First-principles data

Formula; Symmetry; Case; Method; Remark; Result; experiment
ZnSnO2; P4/nmm, No. 129; -; RPBE; doubtful: it includes the strain energy of another functional's geometry; formation energy -1.04 eV/atom; -
Ni3Fe; R-3m, No. 166; -; MEAM (force field); -; volume 11.2 Å³/atom; Ni3Fe (Pm-3m): volume 11.14 Å³/atom (diffraction)
chromium(III) oxide; R-3c, No. 167; +2% (10-10) biaxial strain, out-of-plane dimension fixed; r2SCAN+rVV10; -; computed smallest direct gap 2.449 eV; Cr2O3 (corundum, R-3c): smallest direct gap 3.2 eV (film, 300 K, UV-Vis-IR absorption)
ferroelectric LN; R3c, No. 161; under uniaxial strain of -1.2% in the [0001] direction; DFT-PBE; -; mean transverse strain 0.301 %; -
Mn2CoNi; Pmmm; -1.5% biaxial strain in the (001) plane, other dimensions held; DFT-PBEsol; -; "density of states within about 0.4 eV of the Fermi level 1.252 states/eV per atom; largest spin moment on one atom 1.989 μB; mean in-plane stress, positive in tension -8.626 GPa"; -
Hf3GeO8; P-4m2, No. 115; -; DFT-PBE; -; "density 9.190 g/cm³; mean distance to the nearest neighbour 2.010 Å; lattice constant a 3.533 Å; lattice constant c 10.66 Å; mean distance from the Ge site to its 4 nearest neighbours 1.975 Å"; -
WPO5; Pnma, No. 62; under uniaxial strain of -1% in the [010] direction; DFT-PBEsol; -; "energy relative to the unstrained cell 0.787 meV/atom; uniaxial stress, positive in tension -1.538 GPa"; -
TaZrN; P4/nmm, No. 129; -; DFT-PBE; -; volume 14.9 Å³/atom; -
β′-AgZn; -; -; DFT-PBE; -; "density of states within about 0.2 eV of the Fermi level 0.242 states/eV per atom; mean Fermi velocity 14.12 10⁵ m/s"; -
SnMoS4; P-6m2, No. 187; -; DFT (LDA); doubtful: the gap is so narrow that the bands may be crossed or inverted; computed band gap 0.02 eV; -
titanium trialuminide; I4/mmm, No. 139; lattice fixed to that of HfAl3; DFT-PBEsol; -; density of states within about 0.2 eV of the Fermi level 0.373 states/eV per atom; -
PbSiO3; Pm-3m; -; PET-OMAD-S (machine-learned potential); -; volume 10.2 Å³/atom; PbSiO3 (P2/c): volume 14.93 Å³/atom (diffraction)
Zn3CTe; P3m1, No. 156; -; MACE-MPA-0 (machine-learned potential); without LO-TO splitting; highest zone-center phonon frequency 338 cm-1; -
ScNbP2I2; Pm; -; PBE+D3(BJ); -; "hole mass (harmonic mean over directions) 0.541 m_e; shear modulus (Hill average) 13.99 GPa; Young's modulus (Hill average) 34.80 GPa; Poisson's ratio (Hill average) 0.244"; -
InGaAlN3; P3m1, No. 156; -; DFT (LDA); -; formation energy -0.83 eV/atom; -
Ba2FeI6; Fm-3m, No. 225; -; DFT-PBE; doubtful: it includes the strain energy of another functional's geometry; formation energy -1.19 eV/atom; -
LaY2ScO6; R3, No. 146; ε = +2% along [11-20], all other strain components zero; DFT (LDA); -; computed band gap 4.13 eV; -
In5N2P3; Cm, No. 8; ε_biax = -1% in the (11-20) plane; DFT-r2SCAN; -; "density of states within about 0.2 eV of the Fermi level 0.068 states/eV per atom; energy relative to the unstrained cell 1.980 meV/atom; mean in-plane stress, positive in tension -1.540 GPa"; -
3R-WS2; R3m; -; PBE+rVV10L; -; volume 18.3 Å³/atom; volume 17.74 Å³/atom (diffraction)
NaAuC2N2; R-3, No. 148; -; r2SCAN+D4; doubtful; hole mass (harmonic mean over directions) 0.385 m_e; -
ordered AlP0.75As0.25; Cm, No. 8; -; DFT-PBEsol; without LO-TO splitting; highest zone-center phonon frequency 430 cm-1; -
PbGeCSe; P3m1; -; rev-vdW-DF2; -; volume 20.0 Å³/atom; -
Rb2PtC2; P-3m1; -; DFT-PBE; without LO-TO splitting; highest zone-center phonon frequency 1777 cm-1; highest zone-centre phonon 1833 cm⁻¹ (powder, Raman)
Sc2YGaN4; Pmmm; -; DFT-PBEsol; -; "transverse speed of sound in a polycrystal 4.611 km/s; elastic Debye temperature 673.6 K"; -
Sn3CGe2; P3m1, No. 156; -; r2SCAN+SOC; doubtful; density of states within about 0.2 eV of the Fermi level 0.094 states/eV per atom; -
ScGeGaTe4; -; sheet, on the lattice of ScGeSbTe4; DFT-PBEsol; -; "mean distance to the nearest neighbour 2.822 Å; height between the outermost atoms 10.30 Å; mean distance from the Ga site to its 6 nearest neighbours 2.847 Å"; -
1T-titanium diselenide; -; -; PBE+D3(BJ); -; "density of states within about 0.2 eV of the Fermi level 0.314 states/eV per atom; mean Fermi velocity 4.170 10⁵ m/s; shear modulus (Hill average) 31.42 GPa; Young's modulus (Hill average) 76.28 GPa; elastic constant C11 117.7 GPa; elastic constant C12 26.00 GPa"; C11 120 GPa (trigonal, single crystal, inelastic neutron scattering), C12 42 GPa (trigonal, single crystal, inelastic neutron scattering)
SnPtS4; -; sheet; DFT-HSE06; -; electron affinity 4.57 eV; -
Zn4SSe2Te; Aem2; -; RPBE; doubtful: it includes the strain energy of another functional's geometry; energy relative to the I-4 order 1.033 meV/atom; -
B3Al2P5; R3m, No. 160; -; PBE+D3(BJ); doubtful: it includes the strain energy of another functional's geometry; formation energy -0.23 eV/atom; -
BaZrFe4P4; C2/m, No. 12; -; DFT-PBE; -; volume 14.9 Å³/atom; -
SnSiC2; P3m1; -; MACE-MPA-0 (machine-learned potential); -; "elastic constant C44 66.27 GPa; Poisson's ratio (Hill average) 0.280; Vickers hardness (empirical estimate) 12.60 GPa; longitudinal speed of sound in a polycrystal 7.194 km/s; transverse speed of sound in a polycrystal 3.980 km/s; elastic Debye temperature 555.0 K"; -